{"compound": "Lu1 O8 Sc1 Ta2", "space_group": "P2", "method": "GGA-PBEsol", "mean atomic volume [A^3/atom]": 12.0}
{"compound": "Co1 Fe2 Ge8 Ni1", "space_group": "Immm", "method": "GGA-PBEsol", "mean atomic volume [A^3/atom]": 16.4}
{"compound": "orthorhombic SiS2", "space_group": "Ibam", "system": "-4.5% biaxial strain in the (010) plane", "method": "PBEsol+D3", "remark": "doubtful: it relaxed to a cell whose proportions differ from the given one's by over 8%", "mean atomic volume [A^3/atom]": 21.9, "expt.": "unstrained SiS2 (Ibam): volume 24.65 Å³/atom (diffraction)"}
{"compound": "Co2 Si6 Ti1", "space_group": "P-3m1", "method": "GGA-PBEsol", "mean atomic volume [A^3/atom]": 13.8}
{"compound": "Ga2 Se3", "space_group": "R-3", "method": "GGA-PBEsol", "mean atomic volume [A^3/atom]": 21.8, "expt.": "Ga2 Se3 (Cc): volume 24.56 Å³/atom (diffraction)"}
{"compound": "C4HN5", "space_group": "P2_1/c", "method": "r2SCAN+rVV10", "mean atomic volume [A^3/atom]": 12.1, "expt.": "volume 12.72 Å³/atom (200 K, diffraction)"}
{"compound": "LiAuBr2", "space_group": "R-3m", "method": "SevenNet-0 (machine-learned potential)", "mean atomic volume [A^3/atom]": 28.8}
{"compound": "Pb2GeMgTe4", "space_group": "Cmmm", "system": "at 4 GPa", "method": "GGA-PBEsol", "mean atomic volume [A^3/atom]": 27.9}
{"compound": "Fe3NiN4", "space_group": "P-43m", "method": "rSCAN", "mean atomic volume [A^3/atom]": 9.4}
{"compound": "Hg3STe2", "space_group": "P1", "method": "HSE", "mean atomic volume [A^3/atom]": 32.6}
{"compound": "Pd1 Si1", "space_group": "C2/m", "method": "PET-OMAD-S (machine-learned potential)", "mean atomic volume [A^3/atom]": 14.9, "expt.": "Pd1 Si1 (Pnma): volume 14.65 Å³/atom (diffraction)"}
{"compound": "Mo3 Ru2 V4", "space_group": "P-3m1", "system": "at 4 GPa", "method": "PET-OMAD-S (machine-learned potential)", "mean atomic volume [A^3/atom]": 13.5}
{"compound": "LaCo", "space_group": "P63/mmc", "system": "+0.5% biaxial strain in the (0001) plane", "method": "LDA", "mean atomic volume [A^3/atom]": 20.9}
{"compound": "ordered Cs0.5Na0.5BiTi2O6", "space_group": "Amm2", "method": "GGA-PBEsol", "mean atomic volume [A^3/atom]": 13.6}
{"compound": "Al1 La1 Se2", "space_group": "Cm", "system": "at 6 GPa", "method": "HSE", "mean atomic volume [A^3/atom]": 22.7}
{"compound": "Ga3 In4 P6 Sb1", "space_group": "R3m", "method": "GGA-PBEsol", "mean atomic volume [A^3/atom]": 24.3}